With SevenNet-l3i5 (machine-learned potential), we obtain for tetragonal Cs₂SnGeI₆ in P4/m a volume of 46.1 Å³ per atom.
With PBEsol, we obtain for AuCu3-type ScIn₃ a volume of 22.0 Å³ per atom. As measured, it has a volume of 22.18 Å³/atom (diffraction).